crystal, symmetry, functional, result, measured
tetragonal ReTiW, "I4mm, no. 107", r²SCAN+rVV10, shear modulus 145 GPa; Young's modulus 367 GPa, -
tetragonal AlGa2Sb3, "I-4m2, no. 119", hybrid DFT (HSE06), theoretical least direct gap 1.18 eV; theoretical band gap with spin-orbit coupling 0.95 eV, -
La2Pd2O5, P42/m, hybrid DFT (HSE06), theoretical band gap 2.86 eV, -
magnesium metagermanate ilmenite, -, DFT (r2SCAN), volume 9.7 Å³/atom, volume 9.67 Å³/atom (diffraction)